Calculated properties

ZrSnS4 (space group Imma), neutral H interstitial, 24-atom cell | MS2 | theoretical widest gap near the Fermi level: 0.737 eV | theoretical gap between filled and empty levels: 0.000 eV
monoclinic ordered Ge1.5Si1.5N4 (space group C2, #5), Al_{Ge} (site 1 of 2), on 1 of 6 sublattice sites | RPBE | theoretical widest gap near the Fermi level: 3.025 eV | theoretical gap between filled and empty levels: 0.000 eV
orthorhombic ordered PbS0.75Se0.25 (space group Cmmm, #65), Al_{Pb} (next to 5 S and 1 Se), biaxial ε∥ = +1.5% in (001) ({110} in cubic indices), 12.5% Al | PBE | theoretical widest gap near the Fermi level: 0.646 eV | theoretical gap between filled and empty levels: 0.000 eV
orthorhombic Li2PdO2 (space group Immm, #71) | r2SCAN0 | theoretical widest gap near the Fermi level: 4.169 eV | theoretical gap between filled and empty levels: 4.169 eV
Be3CS (space group P3m1), Cl substituting for S, under -1.2% of biaxial strain in the (0001) plane (on the ordered crystal's own axes), 25% Cl | LDA | theoretical widest gap near the Fermi level: 0.496 eV | theoretical gap between filled and empty levels: 0.000 eV
β-InSe (space group P63/mmc), under -4.5% of biaxial strain in the (0001) plane | PBE+D4 | theoretical widest gap near the Fermi level: 1.128 eV | theoretical gap between filled and empty levels: 1.128 eV; vs measured: unstrained InSe (P63/mmc): band gap = 1.28 eV
rhombohedral Al2NP (space group R3m, #160) | HSE06 | theoretical widest gap near the Fermi level: 0.200 eV | theoretical gap between filled and empty levels: 0.200 eV
orthorhombic CdZn2S2Se (space group Imm2, #44), neutral Cd_{Zn} (next to 4 S), 30-site supercell | PBE | theoretical widest gap near the Fermi level: 1.309 eV | theoretical gap between filled and empty levels: 1.309 eV
tetragonal BaSr2Hf3O9 (space group P4/mmm, #123), F_{O} (site 2 of 4), on 1 of 18 sublattice sites | PBEsol | theoretical widest gap near the Fermi level: 3.666 eV | theoretical gap between filled and empty levels: 0.000 eV
Na2Cu2TeO6 (space group C2/m), neutral Na vacancy, 33-atom cell | PBE0+D3(BJ)-ATM | theoretical widest gap near the Fermi level: 2.567 eV | theoretical gap between filled and empty levels: 0.000 eV | net spin moment of the cell: 1 μB | largest spin moment on one atom: 0.742 μB
trigonal YGe2SbTe5 (space group P3m1, #156), Zn_{Sb}, on 1 of 4 sublattice sites | rev-vdW-DF2 | theoretical widest gap near the Fermi level: 0.760 eV | theoretical gap between filled and empty levels: 0.000 eV
monoclinic Pb2SnTiO6 (space group Pm, #6) | HSEsol | theoretical widest gap near the Fermi level: 3.003 eV | theoretical gap between filled and empty levels: 3.003 eV
trigonal MgZn2S3 (space group P3m1, #156) | revTPSS | theoretical widest gap near the Fermi level: 2.516 eV | theoretical gap between filled and empty levels: 2.516 eV
trigonal InScAlN3 (space group P3m1, #156), Ga_{Al}, on 1 of 4 sublattice sites | PBE | theoretical widest gap near the Fermi level: 1.617 eV | theoretical gap between filled and empty levels: 1.617 eV
Na14Mn2O9 (space group P-3) | r2SCAN (remark: doubtful) | theoretical widest gap near the Fermi level: 0.707 eV | theoretical gap between filled and empty levels: 0.707 eV
orthorhombic ordered Sc0.75In0.25N (space group Cmmm, #65), neutral v_{Sc} (site 2 of 2), 32-site supercell | LDA (remark: doubtful: the moment doesn't fit the electron count, so bands are partly filled on this k-mesh) | theoretical widest gap near the Fermi level: 0.626 eV | theoretical gap between filled and empty levels: 0.000 eV